formula	symmetry	case	theory	remark	result	lab value
Ag₂RhZr	I4/mmm, tetragonal	-	GGA-PBEsol	-	C13 112.2 GPa; C33 217.9 GPa; C44 78.41 GPa; orientationally averaged unscreened plasma frequency 4.393 eV; basal-plane Drude plasma energy ħω_p 4.918 eV; free-carrier plasma energy in the c direction 3.086 eV	-
Na₂KRbSe₂	P4mm, tetragonal	-	TM	-	average volume per atom 29.2 Å3/atom	-
Zn₄Mg₃O₇	R3m, rhombohedral	-	rigid-ion Morse (force field)	-	G_Hill 34.30 GPa; Young's modulus (Voigt–Reuss–Hill average) 94.99 GPa; C11 206.1 GPa; C12 112.0 GPa; C13 94.73 GPa; C33 223.0 GPa	-
PtNb₂	I4/mcm, tetragonal	under an applied pressure of 12 GPa	WC	-	computed energy band gap 0.00 eV	PtNb2 (P42/mnm) at ambient pressure: band gap 0 eV (a metal, no gap)
CuBa₂O₃	Immm, orthorhombic	-	optB88-vdW	-	formation enthalpy -2.43 eV/atom	-
ZrHf₃C₂N₂	P4mm, tetragonal	-	HSE06 hybrid DFT	-	average volume per atom 12.1 Å3/atom	-
RhMnCaP₂	I4̄m2, tetragonal	-0.5% strain applied along the [100] axis	MACE-MPA-0 (machine-learned potential)	-	strain energy E_s 0.219 meV atom⁻¹; tension-positive uniaxial stress -0.895 GPa	-
PdIrMg₄Ge₂	P6̄m2, hexagonal	-	optB88-vdW	-	electronic DOS in a window of about ±0.2 eV centered on the Fermi energy 0.182 states/eV per atom	-
BeLiAs	P6₃mc, hexagonal	-	HSE06 hybrid DFT	doubtful: it includes the strain energy of another functional's geometry	formation enthalpy -0.57 eV/atom	-
In₂BaO₄	I4₁/amd, tetragonal	in the unit cell of BaAu₂O₄	HISS+SOC	-	computed energy band gap 4.03 eV	unstrained In2BaO4 (monoclinic, P21/c): band gap 2.8 eV (powder, diffuse reflectance)
Sn₂ZrS₂Se₄	P3̄m1, trigonal	-	r2SCAN+rVV10	-	formation enthalpy -0.86 eV/atom	-
Zr₃N	R3̄c, rhombohedral	-	HSE06 hybrid DFT	-	computed energy band gap 0.00 eV	-